Formula  Symmetry  System  experiment  Theory  Remark  Calculated band gap [eV]
ScInSe2  P63/mmc  +2% biaxial strain in the (0001) plane  -  LDA  doubtful: the gap is so narrow that the bands may be crossed or inverted  0.11
cubic CaHfF6  Fm-3m, #225  -  -  LDA  -  7.37
monoclinic CsMgAuSeS  C2/m, #12  -  -  HSE06  -  3.13
tetragonal TiTa2Ru  I4/mmm, #139  -  -  AM05  -  0.00
tetragonal K2HgSnTe4  I-42m, #121  at the lattice parameters of Rb2HgSnTe4  -  PBEsol  -  0.44
trigonal ordered Zn0.5Cd0.5Se  P3m1, #156  superlattice with a 3 + 3 repeat  Zn0.5Cd0.5Se (alloy, F-43m): band gap 2.1 eV (experimental value quoted from Adachi's 2009 compilation)  PBEsol  -  0.61
t-ZrO2  -  -2% biaxial strain parallel to (100)  unstrained ZrO2 (tetragonal, P42/nmc): band gap 5.8 eV  evGW0@PBEsol  -  5.80
triclinic InAl2Ga3N6  P1, #1  -  -  HSE06  -  3.39
tetragonal Ir2InGe  P4/mmm, #123  -  -  r2SCAN  -  0.00
orthorhombic Pb3Ge5  Pmm2, #25  -  -  HSE12s  -  0.00
tetragonal Sc3RhZn2  P4/mmm, #123  -  -  PBEsol  -  0.00
Bi2O2Te  I4/mmm  +1.6% biaxial strain in the (110) plane, other dimensions held  -  HSE06  -  0.19
rhombohedral Ga2Te3  R-3m, #166  at the lattice parameters of In2Te3  unstrained Ga2Te3 (defect zincblende, F-43m): band gap 1.35 eV  HSE06  -  0.00
MgCuZn2  Cmmm  -  -  HSE06  -  0.00
Fe6ZnSi  P4/mmm  on the lattice of Fe6SnSi  -  r2SCAN  doubtful: it relaxed to a cell whose proportions differ from the given one's by over 8%  0.00
cubic Cd6HfO8  Fm-3m, #225  at the lattice parameters of Ca6HfO8  -  r2SCAN  -  0.62